Cu$_{8}$Ga in I4/mmm, tetragonal, uniaxial strain ε = +2% along [001] | LDA | calculated E$_{g}$: 0.00 eV
Ba$_{2}$O$_{7}$PbSi$_{2}$ in I4/mmm, tetragonal, at 10 GPa | HSE06 | calculated direct gap E$_{g}$,dir: 4.291 eV
CuInO$_{6}$Si$_{2}$ in R3, rhombohedral, (0001)-plane biaxial strain: -0.5% | r²SCAN | conduction-band effective mass: 0.37 m_0
oxygen (O) in P4$_{2}$/mnm, tetragonal, at 2 GPa | r2SCAN+D3(BJ) | atomic volume: 14.0 Å3/atom
CeLi$_{3}$Sb$_{2}$ in P$\bar{3}$m1, trigonal, [11$\bar{2}$0], [1$\bar{1}$00] shear strain component = +2.4% | HSE06 | calculated E$_{g}$: 0.24 eV
NbO$_{6}$TaV in P4$_{2}$nm, tetragonal, treated as non-magnetic | AM05 (remark: doubtful: it includes the strain energy of another functional's geometry) | energy difference E − E$_{FM}$ (reference initialized as FM): 151.3 meV per V atom
MnSb$_{2}$Sr in P4/nmm, tetragonal | LDA | enthalpy of formation: -0.44 eV per atom
Al$_{3}$Ga$_{5}$S$_{3}$Se$_{5}$ in P3m1, trigonal, at 1.5 GPa | PET-OMat-S+D3(BJ) (machine-learned potential) | atomic volume: 22.3 Å3/atom
Sn3Pb3C4Ge2 in P3m1, at 1 GPa | r²SCAN | crystallographic density D$_{x}$: 7.623 g/cc | mean nearest-neighbour distance: 2.295 Å | average distance from the Pb site to its first coordination shell: 2.269 Å
strontium metaplumbate (SrPbO$_{3}$) in I4/mcm, tetragonal | r²SCAN | enthalpy of formation: -1.90 eV per atom; vs lab value: SrPbO3 (Pnma): formation enthalpy -949.4 kJ/mol (powder, 298.15 K, isoperibol solution calorimetry in 6M HCl)
FeInNV$_{2}$ in P4/mmm, tetragonal | PBEsol | bulk modulus: 206 GPa
Bi$_{2}$N$_{2}$Pb$_{3}$Sr$_{3}$ in P$\bar{3}$m1, trigonal | mBEEF | atomic volume: 28.3 Å3/atom